| Compound | Space group | Case | observed | Theory | Remark | Net moment [μB/atom] |
|---|---|---|---|---|---|---|
| CrP2Se6 | R3, #146 | -1.5% biaxial strain in the (0001) plane | - | rev-vdW-DF2 | - | 0.22 |
| Sr2CoPd3Al4 | P-4m2 | - | - | MS-PBEl | - | 0.08 |
| Pd4FeMn3 | P4/mmm, #123 | - | - | DFT-HSE06 | not the ground state | 2.18 |
| Fe2MnSi | P42/mmc, #131 | - | Fe2MnSi (Fm-3m): saturation moment per atom 0.575 μB (saturation magnetization) | DFT-PBEsol | - | 0.75 |
| Mn3Fe3Co2Ni4 | P2/m | - | - | DFT-PBEsol | - | 2.05 |
| AlCoMn | I4mm, #107 | on the lattice of MnCoGa | - | PBEsol+SOC | - | 1.27 |
| La4Ni3PtO10 | P-1 | - | - | DFT-PBEsol | - | 0.16 |
| CoFeB2 | Amm2, #38 | - | - | optB86b-vdW | - | 0.16 |
| CuPdCoFe3 | P3m1, #156 | - | - | MS-PBEl | - | 1.69 |
| BiOsSr2O6 | R-3, #148 | - | - | DFT (LDA) | - | 0.26 |
| Mn5FePt2Ni8 | P-1 | -1% biaxial strain in the (001) plane | - | HSEsol | - | 1.83 |
| CrNb2Ta3C6 | P3m1, #156 | -3% uniaxial strain along [1-100] | - | DFT-r2SCAN | - | 0.18 |
| GaPu3 | P4mm, #99 | - | - | rev-vdW-DF2 | - | 0.00 |
| Fe6GaSi | P-6m2 | - | - | DFT (LDA) | - | 1.26 |
| Pt4CoPd | Pmmm, #47 | - | - | GAM | - | 0.71 |
| V5Ba5O14 | P-3m1, #164 | +1.5% biaxial strain in the (0001) plane | - | DFT-r2SCAN | - | 0.29 |
| Ni6FeGe | P4/mmm, #123 | -0.8% uniaxial strain along [001] | - | DFT (LDA) | - | 0.64 |
| SnNiAg2S4 | I-4, #82 | - | - | DFT-r2SCAN | - | 0.00 |
| Cr2TeO6 | P42/mnm, #136 | spins alternating (100) planes | - | r2SCAN0 | - | 0.00 |
| NiO | I4/mmm, #139 | spins up-up-down | - | HSEsol | - | 0.33 |
| GaMn4C2As | P-6m2, #187 | at 1.5 GPa | - | SCAN | - | 1.10 |
| Co6TiTa | Pmm2, #25 | +2% biaxial strain in the (001) plane, other dimensions held | - | DFT-r2SCAN | doubtful | 0.92 |
| RuCsO3 | P21/c, #14 | - | - | r2SCAN0 | not the ground state; doubtful | 0.20 |
| MnFe2 | C2/m, #12 | +3% uniaxial strain along [010] | - | DFT-r2SCAN | - | 0.00 |